Simulation summary

Formula & Symmetry & System & Functional & Remark & Result & measured \\
\hline
tetragonal BaIrRhSn$_{2}$ & I$\bar{4}$m2, No. 119 & - & PBEsol & - & density of states N(E) averaged over approximately E$_{F}$ ± 0.2 eV 0.419 states/eV per atom; G$_{H}$ 39.97 GPa; VRH Young's modulus 102.3 GPa; single-crystal elastic constant C11 136.2 GPa; single-crystal elastic constant C12 61.70 GPa; single-crystal elastic constant C13 56.20 GPa & - \\
orthorhombic ordered Hg$_{0.75}$Zn$_{0.25}$Te & Amm2, No. 38 & - & SOGGA11 & - & volume per atom 36.6 A^3/atom & - \\
monoclinic C$_{6}$CrMo$_{2}$NbW$_{2}$ & Cm, No. 8 & - & optB88-vdW & - & density of states N(E) averaged over approximately E$_{F}$ ± 0.4 eV 0.358 states/eV per atom & - \\
tetragonal Fe$_{2}$Ir$_{2}$Si$_{2}$TiZr & P$\bar{4}$m2, No. 115 & - & PET-OMat-S (machine-learned potential) & - & E$_{f}$ -0.62 eV per atom & - \\
hexagonal CrPt$_{3}$ & P6$_{3}$/mmc, No. 194 & - & LDA & - & magnetization M 0.58 μB per atom & CrPt3 (Pm-3m): net moment = 0.63 μB/atom (from the magnetisation, on an annealed alloy) \\
rhombohedral BiSe$_{3}$Sn & R$\bar{3}$, No. 148 & - & HSE06+D3 & - & theoretical minimum direct band gap 0.642 eV & - \\
tetragonal CuTa$_{2}$W$_{2}$ & I4/mmm, No. 139 & - & PBEsol & - & B$_{0}$ 245 GPa & - \\
LiAlS2 & R-3m & - & r2SCAN & - & volume per atom 19.5 A^3/atom & - \\
tetragonal ordered Ga$_{0.2}$Al$_{0.8}$N & I4/m, No. 87 & - & mTASK & - & electron effective mass 0.56 m₀ & - \\
cubic N$_{2}$Si & Pa$\bar{3}$, No. 205 & +2.4% biaxial strain in the (001) plane, other dimensions held & LDA & doubtful & directional harmonic mean hole mass ⟨1/m$_{h}$*⟩⁻¹ 0.723 m₀ & - \\
Pb2LaNbO6 & C2/m & - & evGW@r2SCAN & doubtful: the k-mesh, or the interpolation on it, may be too coarse & theoretical minimum direct band gap 2.818 eV & - \\
monoclinic C$_{10}$H$_{6}$Ga$_{2}$F$_{4}$N$_{4}$ & C2/m, No. 12 & - & rVV10 & doubtful & electron effective mass 2.34 m₀ & - \\
tetragonal LaMnNP & P4/nmm, No. 129 & +3% biaxial strain in the (001) plane & N12-SX & - & largest single-site spin moment (m$_{max}$) 1.582 μB & - \\
Cu5Li4 & I4/mmm & - & PET-OMat-S (machine-learned potential) & - & G$_{H}$ 24.00 GPa; VRH Young's modulus 63.66 GPa; single-crystal elastic constant C11 102.0 GPa; single-crystal elastic constant C12 27.35 GPa; single-crystal elastic constant C13 53.01 GPa; single-crystal elastic constant C33 79.00 GPa & - \\
rhombohedral CTa$_{2}$Zn & R$\bar{3}$m, No. 166 & on the lattice of Mo2ZnC & PET-OMAD-S (machine-learned potential) & - & single-crystal elastic constant C44 132.4 GPa; Hill-averaged Poisson ratio 0.289; polycrystalline longitudinal sound velocity 5.367 km/s; polycrystalline shear wave velocity 2.925 km/s; elastic Debye temperature θ$_{D}$ 412.8 K & - \\
orthorhombic NbSi$_{2}$Ti$_{3}$ & Cmcm, No. 63 & - & r2SCAN & - & density of states N(E) averaged over approximately E$_{F}$ ± 0.4 eV 0.549 states/eV per atom; relative energy E$_{rel}$ (reference: Fmm2 ordering) 0.045 meV/atom & - \\
trigonal Cd$_{2}$S$_{3}$Se$_{3}$Zn$_{4}$ & P3m1, No. 156 & - & HSE06 & - & electron effective mass 0.16 m₀ & - \\
orthorhombic ordered AlAs$_{0.25}$Sb$_{0.75}$ & Pmm2, No. 25 & - & AM05 & doubtful: it includes the strain energy of another functional's geometry & relative energy E$_{rel}$ (reference: I$\bar{4}$2m ordering) 3.300 meV/atom & - \\
tetragonal AlFeLa$_{2}$O$_{6}$ & P4/mmm, No. 123 & - & MACE-MPA-0 (machine-learned potential) & - & single-crystal elastic constant C44 107.5 GPa; Hill-averaged Poisson ratio 0.259; polycrystalline longitudinal sound velocity 6.922 km/s; polycrystalline shear wave velocity 3.949 km/s; elastic Debye temperature θ$_{D}$ 575.8 K & - \\
In4Al3Sb2As5 & R3m & -0.8% biaxial strain in the (10-10) plane & PET-OMat-S (machine-learned potential) & - & E$_{strain}$ 1.181 meV/atom; mean in-plane stress (negative in compression) -0.810 GPa & - \\
orthorhombic AlIrO$_{4}$ & Pmmm, No. 47 & Pmmm order with 0% unlike pairs & PBEsol & - & volume per atom 9.9 A^3/atom & - \\
Ti3WRu3Co & P4mm & - & CHGNet 0.3.0 (machine-learned potential) & - & volume per atom 14.4 A^3/atom & - \\
Li5HF4 & R-3m & +4.5% biaxial strain in the (0001) plane & SG4 & - & electron effective mass 0.74 m₀ & - \\
trigonal Cd$_{2}$HgMgTe$_{4}$ & P3m1, No. 156 & P3m1 order with 30% unlike pairs & PBEsol & - & E$_{f}$ -0.43 eV per atom & - \\